tetragonal Ti2CN [P4/mmm] / r2SCAN / N(E_F): 0.303 states/eV per atom / Fermi-surface average of v_F: 6.287 10⁵ m/s
orthorhombic Sc2AlInN4 (scandium aluminum indium nitride) [Pmm2], -2.4% (001) biaxial strain / PBEsol / unit-cell parameter a: 3.063 Å / length of lattice vector b: 4.365 Å / c: 6.313 Å / calculated density: 5.662 g/cm3 / mean distance to the closest neighbouring atom: 2.143 Å / shortest bond length from N to its first coordination sphere: 2.100 Å
rhombohedral CoB2GeO6 [R-3] / PBE+U / formation enthalpy: -2.30 eV/atom
monoclinic Ga4AlN5 (gallium aluminum nitride) [Cm] / PBE / calculated density: 5.411 g/cm3 / mean distance to the closest neighbouring atom: 1.941 Å / unit-cell parameter a: 10.60 Å / length of lattice vector b: 3.196 Å / c: 7.827 Å / β (conventional cell): 119.5 deg
WMoTe4 (tungsten molybdenum telluride), sheet / PBE / mean 2D Young's modulus: 81.28 N/m
Pb2STe [Pm] / r2SCAN / direction-averaged hole mass m_h (harmonic mean): 0.177 mₑ
trigonal dimagnesium titanate (Mg2TiO4) [P-3m1], at the lattice parameters of Mg2SiO4 / rigid-ion Morse (force field) (remark: without LO-TO splitting) / highest Γ-point phonon frequency: 927 cm-1 [lab value: unstrained Mg2TiO4 (alloy, Fd-3m): highest zone-centre phonon = 728 cm⁻¹ (Raman spectroscopy)]
monoclinic Tl3AsSe2S [Cm], +1.6% [001] uniaxial strain, lateral dimensions fixed / PBE / direction-averaged hole mass m_h (harmonic mean): 0.487 mₑ / strain energy: 0.517 meV atom⁻¹ / applied uniaxial stress (σ > 0 for tension): 0.332 GPa
cubic titanium orthosilicate (TiSiO4) [F-43m] / WC / calculated band gap: 4.15 eV
B2 nickel monoaluminide, +1.6% (110) biaxial strain / PET-MAD-S 1.6 (machine-learned potential) (remark: without LO-TO splitting) / highest Γ-point phonon frequency: 305 cm-1
trigonal Pt3Ir5Si4 (platinum iridium silicide) [P3m1] / PBEsol / N(E) within ~0.4 eV of E_F: 0.499 states/eV per atom
Rb2Mg2SbBi [P4mm], +2% uniaxial strain along [001] / PBE / avg. transverse strain ε_T: -0.371 %
Bi2SeTe2, sheet / PBE / mean 2D Young's modulus: 55.45 N/m
rhombohedral TlAuP2 (thallium gold phosphide) [R3m] / MACE-MPA-0 (machine-learned potential) / bulk modulus K: 55 GPa
rhombohedral TiSi5N8 [R-3m] / GFN1-xTB (tight binding) (remark: doubtful) / conduction-band effective mass: 4.19 mₑ
tetragonal SbSe3 [P4/mmm], shear strain of +1.8% between the [001] and [100] directions / PET-OMat-S (machine-learned potential) / lowest zone-center optical phonon frequency (negative if imaginary): 36.60 cm-1
tetragonal HfGeZr2O8 [P-42m] / SevenNet-l3i5 (machine-learned potential) / mean atomic volume: 11.1 Å3/atom
trigonal SnSiC2 [P3m1] / GLLB-SC / direction-averaged hole mass m_h (harmonic mean): 0.466 mₑ
tetragonal HfSnO4 (hafnium tin oxide) [P-4m2], at 3 gigapascals / GW (G0W0 from PBEsol) / calculated band gap: 3.28 eV
orthorhombic nickel monosilicide (NiSi) [Pmmn] / PBEsol / formation enthalpy: -0.55 eV/atom [lab value: NiSi (Pnma): formation enthalpy = -85.9 kJ/mol]
monoclinic WTa5N6 (tungsten tantalum nitride) [C2/m] / LDA (remark: doubtful: it includes the strain energy of another functional's geometry) / formation enthalpy: -1.23 eV/atom
tetragonal SnSi4Ge5 [I-4], +1.6% [001] uniaxial strain, lateral dimensions fixed / LDA / direction-averaged hole mass m_h (harmonic mean): 0.137 mₑ / strain energy: 2.333 meV atom⁻¹ / applied uniaxial stress (σ > 0 for tension): 2.139 GPa
monoclinic Fe2GaAs (iron gallium arsenide) [P21] / optB88-vdW / N(E) within ~0.2 eV of E_F: 1.022 states/eV per atom
SnPtSe4 (tin platinum selenide), sheet, in-plane ε_xx = ε_yy = +2% / LDA / IP: 5.77 eV
tetragonal SnZnO2 (tin zinc oxide) [P4mm] / HSE06+D3(BJ)-ATM / calculated direct gap E_g,dir: 2.646 eV
orthorhombic SnSiO4 [Cmmm], -0.8% (100) biaxial strain / GW (G0W0 from PBE) / calculated direct gap E_g,dir: 3.855 eV
ZrSiCSn, sheet / PBE (remark: doubtful) / work function Φ: 4.50 eV
NiAs-type molybdenum mononitride, uniaxial strain ε = +1% along [1-100] / PBE / avg. transverse strain ε_T: -0.244 %
Hf2TiVO8 [P2] / PBEsol / unit-cell parameter a: 5.445 Å / length of lattice vector b: 5.463 Å / c: 5.675 Å / calculated density: 6.527 g/cm3 / mean distance to the closest neighbouring atom: 1.933 Å / β (conventional cell): 118.4 deg
rock-salt zirconium mononitride [Fm-3m], -1.2% (001) biaxial strain / PET-MAD-S 1.6 (machine-learned potential) / mean atomic volume: 11.9 Å3/atom [lab value: unstrained ZrN (Fm-3m): volume = 11.99 Å³/atom (diffraction)]
tetragonal PdRu intermetallic [P4/mmm], at the lattice parameters of NiRu / LDA (VWN) / N(E) within ~0.2 eV of E_F: 1.174 states/eV per atom / Fermi-surface average of v_F: 5.176 10⁵ m/s
orthorhombic zirconium orthogermanate (ZrGeO4) [Cmmm] / rigid-ion Morse (force field) / Voigt–Reuss–Hill shear modulus: 135.2 GPa / Hill Young's modulus E_H: 348.4 GPa / ν_H: 0.288 / longitudinal wave speed c_L in a polycrystal: 8.931 km/s / shear sound speed (polycrystalline): 4.870 km/s / Debye temperature derived from elastic moduli: 725.8 K